Compound	Symmetry	measured	Functional	Remark	Result
yttrium rhodium carbide (YRhC2)	Amm2	-	r2SCAN+D3(BJ)-ATM+SOC	-	density of states N(E) averaged over approximately E_F ± 0.2 eV 0.180 states/eV per atom
Al5P2As3	I-4m2	-	vdW-DF2	without LO-TO splitting	highest optical phonon frequency at Γ 419 cm⁻¹
CaTa2O6	P4/mmm	CaTa2O6 (Pnma): volume 12.41 Å³/atom (diffraction)	DFT-HSE06	-	volume 13 Å3/atom
lead gallium niobium oxide (Pb2GaNbO6)	P4/mmm	-	DFT-PBEsol	-	C13 116.2 GPa; C33 270.6 GPa; C44 88.17 GPa; Hill-averaged Poisson ratio 0.279; speed of sound (longitudinal, polycrystalline) 5.814 km/s; transverse acoustic velocity v_T in polycrystalline form 3.217 km/s